DFT results

PBE0@PBE predicts that ordered Cd0.5Zn0.5SnO3 (R3) has a calculated smallest direct gap of 3.451 eV.
MACE-MPA-0 (machine-learned potential) predicts that CuBr (Fm-3m) has a volume of 19.8 Å³ per atom. When CuBr (F-43m) is measured, the volume is 23.09 Å³/atom (diffraction).